DFT results

ordered NbAs0.5P0.5(010) surface (space group Imm2, #44), 8.6 Å film by PW91 → calculated E_g 0.00 eV
ordered Cd0.5Zn0.5S0.5Se0.5(11-20) surface (space group P3m1, #156), 8.2 Å film by GGA-PBEsol → calculated E_g 1.77 eV; vs expt.: Cd0.5Zn0.5S0.5Se0.5 (wurtzite, P63mc): band gap 2.45 eV (film, 300 K, optical transmission)
Cr5NbC6 (space group Pmmm, #47) by GGA-PBEsol → calculated E_g 0.00 eV
BiScSb2Se2Te4 (space group Pm) by TASK → calculated E_g 1.23 eV
MgSnCTe, (11-20) film, about 8 Å thick (on the ordered crystal's own axes), with Se for the outermost Te by HSE → calculated E_g 0.29 eV
ordered Sn0.5Si0.5O2(100) surface (space group P-421m, #113), 8.9 Å film by HSE03 → calculated E_g 3.44 eV
zinc-blende boron phosphide(110) surface, 20.8 Å film by HSE → calculated E_g 1.16 eV; vs expt.: bulk BP (adamantine, F-43m): band gap 2.0 eV (300 K)
B1 cesium iodide(110) surface, 5.4 Å film by HSE06@PBE → calculated E_g 4.71 eV; vs expt.: bulk CsI (Pm-3m): band gap 6.2 eV